First-principles data

crystal	space group	system	functional	remark	result	experiment
GeBi$_2$Te$_4$	R$\bar{3}$m	-	DFT-LDA	doubtful: it includes the strain energy of another functional's geometry	ΔH$_f$ -0.18 eV per atom	formation enthalpy -114 kJ/mol
Al$_2$Co$_3$GeO$_8$	Imm2	neutral O-site vacancy (V$_\text{O}$) (next to 2 Al and 2 Co), simulation box of 28 atoms	DFT (PBEsol)	-	total magnetic moment per cell 2.008 μB; maximum site-projected spin moment 2.163 μB	-
Bi2Te2S	R-3m	sheet, 1 layer	PBE+D3(BJ)	-	ionization potential (IP) 5.37 eV	-
Al$_2$YGdO$_6$	R32	-	MACE-MPA-0 (machine-learned potential)	-	shear modulus (VRH average) 104.3 GPa; Hill Young's modulus E$_H$ 265.0 GPa; highest phonon frequency at q = 0 for the cell used in the calculation 744.8 cm^-1; ΔE$_{mix}$ vs. R$\bar{3}$c YAlO$_3$ and R$\bar{3}$c GdAlO$_3$ 0.047 meV atom⁻¹	-
AlScMgO$_4$	R3m	substitutional Cd impurity at the Al site (Cd$_\text{Al}$), 1-in-4 replacement	r2SCAN meta-GGA	-	total magnetic moment per cell 1 μB; maximum site-projected spin moment 0.267 μB	-
m-hafnium dioxide(010)	-	7.7 Å thick layer	HSE06@PBE	-	ionization potential (IP) 4.97 eV	-
ReMoS$_2$Te$_2$	Imm2	substitutional N impurity at the S site (N$_\text{S}$) (next to 2 Mo and 1 Re), 1-in-8 replacement	r2SCAN meta-GGA	-	DOS within ~0.4 eV of E$_F$ 0.404 states/eV per atom	-
TiTa$_2$Ge$_2$Si$_4$	C222	-	optB88-vdW	-	ΔH$_f$ -0.32 eV per atom	-
Al$_3$NiCo	R3m	-	AM05	-	DOS within ~0.4 eV of E$_F$ 0.856 states/eV per atom; spin polarization near E$_F$ -34.49 %; maximum site-projected spin moment 1.043 μB	-
SrSbSe$_3$	R$\bar{3}$	2D sheet, number of layers: 1	HSE06@PBE	-	calculated direct band gap 2.362 eV	-
Ga$_3$YO$_6$	R3	-	PBE0@PBE	-	calculated energy band gap 4.97 eV	-
titanium(IV) sulfide	Pca2$_1$	-	r2SCAN meta-GGA	-	volume per atom 17.4 Å³ per atom	TiS2 (C2/m): volume 39.12 Å³/atom (diffraction)
ScInN2	P3m1	neutral Sc vacancy, under -2% of biaxial strain in the (0001) plane, 36-atom cell, from the pure elements	MACE-MPA-0 (machine-learned potential)	-	energy of formation 7.09 eV	-
Li6ZnO4	P42/nmc	neutral H interstitial, 44-atom cell	DFT-LDA	-	total magnetic moment per cell 0.926 μB; maximum site-projected spin moment 0.221 μB	-
InCl	Cmcm	(100) surface, 8.6 Å film	DFT (PBEsol)	-	surface energy σ 0.17 J/m2	-
CuAgCl$_2$(11$\bar{2}$0)	P3m1	5.9 Å thick layer	PET-MAD-S 1.6 (machine-learned potential)	-	surface energy σ 0.04 J/m2	-